Computed values

CAM-B3LYP run on anatase-type O₂Zr (I4₁/amd), -1.2% biaxial strain parallel to (110) finished: calculated lowest direct bandgap = 8.957 eV; vs lab value: unstrained O2Zr (monoclinic, P21/c): smallest direct gap = 5.3 eV (electron energy loss spectroscopy)
HSE run on tetragonal CdGe₂P₄Sn (I4̄) finished: calculated bandgap = 0.00 eV
DFT-LDA run on monoclinic CoIr₂Ni (C2/m), +1.5% strain applied along the [100] axis finished: magnetization M = 0.53 Bohr magnetons per atom
LAK run on monoclinic MoS₄Zr (Pm) (remark: doubtful: it includes the strain energy of another functional's geometry) finished: ΔHf = -1.13 eV/atom
r2SCAN+D4 run on orthorhombic Br₂CdCl₂Li₂ (Cmmm) finished: ΔHf = -1.70 eV/atom
DFT-LDA run on monoclinic I₂InRb (C2/c) (remark: doubtful) finished: volume = 41.7 Å³ per atom
GGA-PBEsol run on rhombohedral RbS₂Sc (R3̄m) finished: volume = 23.5 Å³ per atom; vs lab value: volume = 23.98 Å³/atom (293 K, diffraction)
HSE12s run on tetragonal Ru₂ZnZr (P4/mmm) finished: calculated bandgap = 0.00 eV
HSE run on rhombohedral BrMgNSr (R3̄m) finished: calculated lowest direct bandgap = 3.068 eV
r²SCAN run on Au2HPS4 (P1), +2% biaxial strain in the (001) plane finished: first-shell H bond distance (max.) = 1.352 angstrom, ε⊥ (normal to the (001) plane) = -0.995 %
r²SCAN run on Sc2In2AlN5 (R-3m), at 3 GPa finished: relative volume change = -1.367 %
GGA-PBEsol run on rhombohedral Al₃Lu₂Pt (R3̄m) finished: bulk elastic modulus = 112 GPa